Crystal; Space group; Case; Method; Result; experiment
ilmenite-type MgGeO3; R-3; Nb at the Ge position (NbGe), site fraction 1/8; r2SCAN meta-GGA; "cell spin magnetic moment 0.999 Bohr magnetons; maximum local spin moment 0.719 Bohr magnetons"; -
Rb2PdPtO4; Amm2; -; DFT (PBEsol); θ_D from elastic constants 188.9 K; -
Fe3MgC; Pm-3m; neutral Mg vacancy (VMg), cell size N_atoms = 35; PBEsol+DMFT; "max. long-lived d moment (PM state) 1.162 Bohr magnetons; maximum equal-time d-shell moment 2.012 Bohr magnetons"; -
pyrite-type SnO2; Pa-3; -; HSE06 hybrid DFT; "theoretical widest DOS gap near the Fermi level E_F 2.590 eV; theoretical occupied-unoccupied gap 2.590 eV"; SnO2 (rutile, P42/mnm): band gap = 3.8 eV (powder, UV-vis-NIR diffuse reflectance)